DFT results

With LDA, we obtain for SrCuMnTe3 (P21/m) a calculated bandgap energy of 0.00 eV.

Calculations on Mn substituting for Fe (site 2 of 2) in CaFe2BiO6 (R3) (12.5% Mn) with HSEsol yield a total magnetic moment per cell of 35 μ_B and a max. atomic spin moment m<sub>s</sub> of 3.938 μ_B.

Calculations on Lu on the La site in pyrochlore-type lanthanum zirconate (1-in-8 replacement) with HSE06 yield a substitutional energy of 0.35 eV.

With HSE06, we obtain for Zn on the Al site in trititanium aluminide (I4/mmm, No. 139) (1-in-9 replacement) a substitutional energy of 0.73 eV.

With HSE06, we obtain for Y on the La site in a sheet of LaFI<sub>2</sub> (1-in-9 replacement) an ionization energy of 7.15 eV.

Calculations on the (001) surface of Ca2RhF8 (C2/m) (12.7 Å film) with vdW-DF2 yield a magnetic moment of 0.09 μ_B/atom.

Calculations on Au on the Ta site in B-tantalum pentoxide (1-in-12 replacement) with rSCAN (remark: doubtful) yield a calculated maximum gap around the Fermi energy of 1.558 eV. As measured, undoped Ta2O5 (phase not stated) has a band gap of 4.0 eV (approximate).

Calculations on a slab model of the (110) surface of Mg<sub>4</sub>AgIn<sub>5</sub> (about 9 Å thick, with gallium in place of the outermost indium) with PBEsol yield a work function φ of 3.95 eV.

Calculations on the (100) face of NpPd<sub>2</sub>Ge<sub>2</sub> (I4/mmm, No. 139) (6.2 Å thick film) with LDA (remark: doubtful: the result may have an error that comes from the set-up or the analysis) yield a max. atomic spin moment m<sub>s</sub> of 3.808 μ_B.

With HISS, we obtain for InSbSe (Pm) a calculated bandgap energy of 1.64 eV.

Calculations on fergusonite LuNbO4 (C2/c) with HSE12 yield a calculated maximum gap around the Fermi energy of 5.792 eV and a calculated highest occupied to lowest unoccupied eigenvalue gap of 5.792 eV.

With r2SCAN, we obtain for Li<sub>9</sub>NS<sub>3</sub> (Pm-3m, No. 221) a lattice parameter a of 5.483 Å. In experiments on Li9NS3 (Pm-3m), a = 5.525 Å (powder X-ray diffraction).

Calculations on cubic palladium diselenide with WC yield a near-Fermi-level density of states (DOS, window half-width ≈ 0.4 eV) of 0.574 states/eV per atom.

With PBEsol, we obtain for Sb on the Bi site in bismuth orthosilicate (I-43d, No. 220) (1-in-8 replacement) a calculated maximum gap around the Fermi energy of 3.776 eV and a calculated highest occupied to lowest unoccupied eigenvalue gap of 3.776 eV. When undoped Bi4Si3O12 (I-43d) is measured, the optical gap is 4.35 eV (single crystal, transmission cut-off wavelength).

Calculations on the (010) surface of Ti2Te3 (C2/m) (7.5 Å film) with HSE12s yield a calculated bandgap energy of 0.76 eV.

Calculations on a sheet of MnSn2O2Cl2 (C2/m) (2 layers) with SCAN+rVV10 (remark: not the ground state) yield an ionization energy of 5.30 eV.